According to optB86b-vdW, triclinic WCuO₄ has a single-crystal elastic constant C33 of 180 GPa, a single-crystal elastic constant C44 of 71.2 GPa and a single-crystal elastic constant C66 of 72.0 GPa.

According to vdW-DF3-opt2, orthorhombic ZrCaO₃ (space group Pnma) has a single-crystal elastic constant C33 of 258 GPa, a single-crystal elastic constant C44 of 80.8 GPa and a single-crystal elastic constant C66 of 92.6 GPa.

At the rev-vdW-DF2 level, Si₂ON₂ (space group Cmc2₁) shows a single-crystal elastic constant C33 of 312 GPa, a single-crystal elastic constant C44 of 134 GPa and a single-crystal elastic constant C66 of 71.2 GPa.

According to revTPSS, rock-salt LaS has a single-crystal elastic constant C33 of 212 GPa, a single-crystal elastic constant C44 of 21.3 GPa and a single-crystal elastic constant C66 of 21.3 GPa.

At the rev-vdW-DF2 level, chalcopyrite ZnGeAs2 (space group I-42d) shows a single-crystal elastic constant C33 of 95.2 GPa, a single-crystal elastic constant C44 of 49.3 GPa and a single-crystal elastic constant C66 of 48.4 GPa.

At the rVV10 level, AlO(OH) (space group Pmn21) shows a single-crystal elastic constant C33 of 305 GPa, a single-crystal elastic constant C44 of 143 GPa and a single-crystal elastic constant C66 of 113 GPa.

Experimentally, FeS2 (Pa-3) has a C44 of 114 GPa (pyrite, single crystal, 298 K). According to vdW-DF3-opt2, pyrite FeS2 (space group Pa-3) has a single-crystal elastic constant C33 of 420 GPa, a single-crystal elastic constant C44 of 117 GPa and a single-crystal elastic constant C66 of 117 GPa.

When Cr2FeO4 (Fd-3m) is measured, the C44 is 117 GPa (chromite, spinel, single crystal, 298 K). According to r2SCAN, spinel Cr₂FeO₄ has a single-crystal elastic constant C33 of 257 GPa, a single-crystal elastic constant C44 of 81.0 GPa and a single-crystal elastic constant C66 of 81.0 GPa.

At the r2SCAN level, MgAgAs-type PdErSb shows a single-crystal elastic constant C33 of 159 GPa, a single-crystal elastic constant C44 of 54.1 GPa and a single-crystal elastic constant C66 of 54.1 GPa.

As measured, GdB6 (Pm-3m) has a C44 of 42 GPa (single crystal, 200 K, ultrasonic). According to PBE0, GdB₆ (space group Pm3̄m) has a single-crystal elastic constant C33 of 491 GPa, a single-crystal elastic constant C44 of 54.8 GPa and a single-crystal elastic constant C66 of 54.8 GPa.

At the r2SCAN+U level, Mn2Al3Si3O11(OH)3 (space group P21/m) shows a single-crystal elastic constant C33 of 282 GPa, a single-crystal elastic constant C44 of 68.0 GPa and a single-crystal elastic constant C66 of 93.0 GPa.

According to MS2, GaLiO₂ (space group Pna2₁) has a single-crystal elastic constant C33 of 160 GPa, a single-crystal elastic constant C44 of 50.2 GPa and a single-crystal elastic constant C66 of 51.9 GPa.

In the lab, Ti5Si3 (P63/mcm) shows a C33 of 268 GPa (hexagonal Ti5Si3, 298 K), a C44 of 93 GPa (hexagonal Ti5Si3, 298 K) and a C66 of 89.3 GPa (single crystal, rectangular parallelepiped resonance). At the revTPSS level, Ti₅Si₃ (space group P6₃/mcm) shows a single-crystal elastic constant C33 of 294 GPa, a single-crystal elastic constant C44 of 102 GPa and a single-crystal elastic constant C66 of 93.4 GPa.

According to HSEsol, clinopyroxene CrLiGe₂O₆ (space group P2₁/c) has a single-crystal elastic constant C33 of 184 GPa, a single-crystal elastic constant C44 of 66.0 GPa and a single-crystal elastic constant C66 of 75.1 GPa.

At the B3LYP level, FePb₄Sb₆S₁₄ (space group P2₁/c) (remark: it relaxed far from the starting structure) shows a single-crystal elastic constant C33 of 24.2 GPa, a single-crystal elastic constant C44 of 13.5 GPa and a single-crystal elastic constant C66 of 6.9 GPa.

According to r2SCAN, eta-Ni₃Ti has a single-crystal elastic constant C33 of 401 GPa, a single-crystal elastic constant C44 of 92.5 GPa and a single-crystal elastic constant C66 of 111 GPa.